DFT results

| Compound | Space group | Case | measured | Method | Remark | Result |
|---|---|---|---|---|---|---|
| tantalum titanium sulfide (TaTi3S8) | P-3m1 | lattice parameters set to TaTi3Se8 values | - | PBE+D3(BJ) | - | mean nearest-neighbour distance 2.456 Å; average distance from the S site to its 3 nearest neighbors 2.457 Å |
| vanadium tungsten sulfide (VWS4) | Cm | - | - | PBE+D3(BJ) | - | DOS within ~0.2 eV of EF 0.479 states/eV per atom |
| LiFePO4 | Pnma | - | a = 10.324, b = 6.004, c = 4.694 Å (olivine, powder, Pnma setting, X-ray diffraction, on the paper's own axes) | PBE+U | - | a 10.45 Å; cell length b 6.075 Å; c 4.745 Å |
| tetragonal RuNb | - | at 15 GPa | - | DFT-PBE | - | calculated band gap 0.00 eV |
| tin cadmium oxide (SnCdO2) | P4mm | at 6 GPa | - | r²SCAN+rVV10 | - | calculated smallest valence-to-conduction band gap at the same k-point 1.414 eV |
| HT-clinoenstatite magnesium metasilicate | - | +1.5% (001) biaxial strain | - | DFT-PBE | - | direction-averaged hole mass mh (harmonic mean) 3.605 m_0; E_strained − E_unstrained 2.641 meV per atom; mean in-plane stress σ∥ (positive = tensile) 2.487 GPa |
| hafnium niobium nitride (HfNb2N3) | I4/mmm | - | - | DFT-PBE | - | volumetric mass density 10.06 g cm⁻³; mean nearest-neighbour distance 2.188 Å; a 3.149 Å; c 13.53 Å; average distance from the Nb site to its 6 nearest neighbors 2.256 Å |
| scandium aluminum gallium antimonide (Sc2AlGaSb4) | P3m1 | - | - | DFT-PBEsol | doubtful | conduction-band effective mass 1.08 m_0 |
| RbMnTe2 | I-4m2 | +3% biaxial strain in the (001) plane | - | DFT-PBEsol | - | volume 33.0 Å³/atom |
| beta-quartz germanium(IV) oxide | P6_222 | - | - | mBJ | - | conduction-band effective mass 0.48 m_0 |
| RuSi (ruthenium monosilicide) | P6_3/mmc | wurtzite-type initial configuration | RuSi (P213): band gap = 0.31 eV (activated resistivity) | DFT-HSE06 | - | calculated band gap 0.00 eV |
| strontium zirconium titanium oxide (Sr2ZrTiO6) | P4mm | - | - | DFT-PBE | - | ΔHf -3.20 eV atom⁻¹ |
| Hf3ZrO8 | P-4m2 | +1.6% biaxial strain in the (110) plane, other dimensions held | - | DFT (LDA) | - | conduction-band effective mass 0.90 m_0 |
| rutile tin(IV) oxide | P4_2/mnm | - | shear modulus = 101.8 GPa (cassiterite (rutile structure), 298 K, isotropic average), Young's modulus = 263 GPa (298 K) | rigid-ion Morse (force field) | - | polycrystalline shear modulus in the Voigt-Reuss-Hill approximation 116.7 GPa; E_VRH 296.2 GPa |
| Cd4Mg2S3Se3 | P3m1 | at 2 GPa | - | WC | - | calculated band gap 0.94 eV |
| Ga2TeSe | P-6m2 | - | - | PBEsol+D3(BJ) | - | bulk modulus 37 GPa |
| magnesium cadmium zinc oxide (MgCd3Zn2O6) | P3m1 | P3m1 configuration, 12% heteroatomic pairs | - | DFT-PBE | - | energy relative to the P3m1 ordering with 25% unlike pairs -1.067 meV per atom |
| calcium scandium niobium oxide (CaSc2NbO6) | R32 | - | - | MACE-MPA-0 (machine-learned potential) | without LO-TO splitting | highest Γ-point phonon frequency 698 cm⁻¹ |
| Ir-Al compound IrAl3 | R-3m | -1.6% [1-100] uniaxial strain | - | DFT (LDA) | - | DOS within ~0.2 eV of EF 0.387 states/eV per atom |
| Ba2HfZrO6 | P4/mmm | -1.6% biaxial strain in the (110) plane | - | SCAN | - | conduction-band effective mass 0.50 m_0 |
| cinnabar (mercury(II) sulfide) | - | - | formation enthalpy = -58.16 kJ/mol (298 K, red form) | DFT-PBE | doubtful: it includes the strain energy of another functional's geometry | ΔHf -0.15 eV atom⁻¹ |
| tungsten molybdenum sulfide (WMoS4) | P-6m2 | - | WMoS4 (alloy, P63/mmc): band gap = 1.4 eV (photoluminescence at ambient conditions) | DFT (LDA) | - | calculated band gap 0.73 eV |
| Sn2VS2Se4 | Cm | +2.25% (001) biaxial strain | - | DFT (LDA) | - | magnetization M 0.09 μB per atom |
| barium zirconium tin oxide (Ba2ZrSnO6) | P4/mmm | - | - | rigid-ion Morse (force field) | - | polycrystalline shear modulus in the Voigt-Reuss-Hill approximation 99.08 GPa; E_VRH 248.2 GPa; c11 324.8 GPa; c12 88.75 GPa; c13 90.32 GPa; c33 314.8 GPa |